Simulation summary

When orthorhombic SrNiPdGaSi (Pma2, orthorhombic) ((2+2) SL) is calculated with optB88-vdW, the density of states within about 0.4 eV of the Fermi level is 0.602 states/eV per atom.
When tetragonal LaRuIrAsSi (P4mm, tetragonal) ((2+2) SL) is calculated with optB88-vdW, the calculated band gap is 0.00 eV.
When monoclinic NbMoAs2 (C2, monoclinic) ((3+3) SL) is calculated with PBEsol, the density of states within about 0.4 eV of the Fermi level is 0.511 states/eV per atom, the shear modulus (Hill average) is 100.9 GPa, the Young's modulus (Hill average) is 257.0 GPa, the Poisson's ratio (Hill average) is 0.274, the longitudinal speed of sound in a polycrystal is 6.159 km/s and the transverse speed of sound in a polycrystal is 3.436 km/s.
When Pd3Se (Cmcm) is calculated with TASK, the density of states within about 0.4 eV of the Fermi level is 0.482 states/eV per atom.
When monoclinic AgCuAuI2Br2 (C2, monoclinic) ((1+1) SL) is calculated with r²SCAN, the density of states within about 0.4 eV of the Fermi level is 0.822 states/eV per atom.
When tetragonal MgCdTeSe (P4mm, tetragonal) ((4+4) SL) is calculated with HSE06 (remark: doubtful: it includes the strain energy of another functional's geometry), the formation energy is -0.80 eV/atom.
When trigonal TiVMo2Se4Te4 (P3m1, trigonal) ((1+1) SL) is calculated with rev-vdW-DF2, the formation energy is -0.54 eV/atom.
We ran HSE06+D3 on a 2D sheet of Mg2Ga2S5 and found that its calculated band gap is 2.57 eV.
We ran HSE06 on cubic VCo3 (Pm-3m, cubic) and found that its density of states within about 0.4 eV of the Fermi level is 0.358 states/eV per atom.
We ran rVV10 on tetragonal Fe3Pd4Ni (I4/mmm, tetragonal) and found that its density of states within about 0.4 eV of the Fermi level is 0.913 states/eV per atom, its spin polarisation near the Fermi level is -63.55 %, its largest spin moment on one atom is 3.182 μB, its magnetocrystalline anisotropy (positive for an easy axis) is -0.038 meV/atom, its magnetocrystalline anisotropy per volume (positive for an easy axis) is -0.437 MJ/m³ and its orbital moment of the most magnetic element is 0.078 μB.
We ran r²SCAN on hexagonal Ba2Co3Rh3Pb4 (P6/mmm, hexagonal) ((1+1) SL) (remark: doubtful) and found that its magnetic moment is 0.24 μB/atom.
We ran r2SCAN+rVV10 on TiMoS2Se2 (P3m1) and found that its formation energy is -1.09 eV/atom.
When cristobalite-type germania (P4_12_12, tetragonal) is calculated with r²SCAN, the electron effective mass is 0.44 m_e.
When CrFeSi2 (Fm-3m) is calculated with MS-PBEl, the magnetic moment is 0.41 μB/atom.
Experimentally, VPt (P4/mmm) has a volume of 14.08 Å³/atom (diffraction). We ran TM on L10 VPt and found that its volume is 13.9 Å³/atom.
When tetragonal FeIr4ZnGa2 (P4/mmm, tetragonal) is calculated with HSE06 (remark: doubtful: it includes the strain energy of another functional's geometry), the formation energy is -0.55 eV/atom.
When orthorhombic HfSn2 (Cmcm, orthorhombic) is calculated with LDA, the density of states within about 0.4 eV of the Fermi level is 0.395 states/eV per atom.
We ran r²SCAN on Ba2NiPtRu2Ge4 (P-4m2) (2 + 2 superlattice) and found that its volume is 21.3 Å³/atom.
When monoclinic KNaNbCl2Br4 (C2/m, monoclinic) ((2+2) SL) is calculated with r²SCAN, the formation energy is -1.60 eV/atom.
We ran r²SCAN on hexagonal Mo4AlRuN2 (P-6m2, hexagonal) ((1+1) SL) and found that its density of states within about 0.4 eV of the Fermi level is 0.655 states/eV per atom.
We ran SevenNet-l3i5 (machine-learned potential) on trigonal Ni4CuAu (P-3m1, trigonal) ((1+1) SL) and found that its formation energy is 0.17 eV/atom.
When orthorhombic CrFePt6 (Pmma, orthorhombic) ((2+2) SL) is calculated with PET-OMat-S (machine-learned potential), the formation energy is -0.23 eV/atom.
When trigonal PdPt2NiSi2 (P3m1, trigonal) is calculated with r²SCAN, the volume is 14.2 Å³/atom.
We ran r²SCAN on tetragonal Hf2RuRh (P4/mmm, tetragonal) ((3+3) SL) and found that its volume is 16.9 Å³/atom.
We ran RPA@r2SCAN on tetragonal TaZn2Tl (P4/mmm, tetragonal) and found that its formation energy is 0.21 eV/atom.
We ran PBEsol+SOC on Ta8MnFeP2 (P422) (1 + 1 superlattice) and found that its magnetic moment is 0.08 μB/atom.
We ran PBEsol on orthorhombic TaWAs2 (Pmc2_1, orthorhombic) ((1+1) SL) and found that its volume is 16.7 Å³/atom.
We ran HSE06 on tetragonal Cr8InGa (P4/n, tetragonal) ((2+2) SL) and found that its calculated band gap is 0.00 eV.
When trigonal VTe2 (vanadium ditelluride) (P-3m1, trigonal) is calculated with LDA, the magnetic moment is 0.00 μB/atom.
We ran SevenNet-l3i5 (machine-learned potential) on orthorhombic ZrTiNb4Cd2 (Pmmm, orthorhombic) ((2+2) SL) and found that its volume is 19.3 Å³/atom.
When monoclinic Pt2Ge2TeSe (P2_1, monoclinic) ((2+2) SL) is calculated with r²SCAN, the formation energy is -0.52 eV/atom.
We ran r2SCAN+D3(BJ) on orthorhombic SnGeSe4 (P222_1, orthorhombic) ((4+4) SL) and found that its calculated band gap is 1.85 eV.